Simulation summary

1. intermetallic Ba₂Bi₃ (No. 71), -2% biaxial strain parallel to (001): r²SCAN lattice constant a 4.713 Å, lattice constant b 7.822 Å, lattice constant c 10.35 Å, density 7.849 g/cm³, mean distance to the nearest neighbour 3.405 Å, shortest distance from Ba to its first shell of neighbours 3.673 Å; vs observed: Ba2Bi3 (Immm): a = 4.819, b = 7.989, c = 9.982 Å (293 K, diffraction, on the paper's own axes)
2. S₅SeSn₇Te (No. 160): LDA volume 24.4 Å³/atom